Calculated properties

When MgBe$_{3}$Ge$_{4}$P$_{8}$ (No. 5) (-2.25% equibiaxial strain in (001)) is calculated with r²SCAN, the volume is 18.0 Å³ per atom.

When BaSrCrSnO$_{6}$ (No. 216) (+1.5% equibiaxial strain in (001)) is calculated with PBEsol, the volume is 12.8 Å³ per atom.

When W3CrO12 (Cm) is calculated with PET-OMAD-S (machine-learned potential), the volume is 13.6 Å³ per atom.

When Pt$_{7}$Ge (No. 225) is calculated with PBEsol, the volume is 15.0 Å³ per atom.

When C$_{12}$H$_{12}$N$_{2}$Te$_{2}$ (No. 2) (P = 3 GPa) is calculated with r2SCAN+D3(BJ)-ATM, the volume is 9.7 Å³ per atom. In the lab, C12H12N2Te2 (P-1) at ambient pressure shows a volume of 11.63 Å³/atom (93 K, diffraction).

We ran PBEsol on Mg2TaO3 (C2/m) (remark: doubtful: it relaxed to a cell whose proportions differ from the given one's by over 8%) and found that its volume is 9.9 Å³ per atom.

When Ag2CdSiO4 (I-4) is calculated with MACE-MPA-0 (machine-learned potential), the volume is 13.9 Å³ per atom.

We ran r2SCAN+D3(BJ) on C$_{6}$H$_{10}$Cl$_{4}$N$_{4}$Sn (No. 2) (P = 1 GPa) and found that its volume is 12.5 Å³ per atom.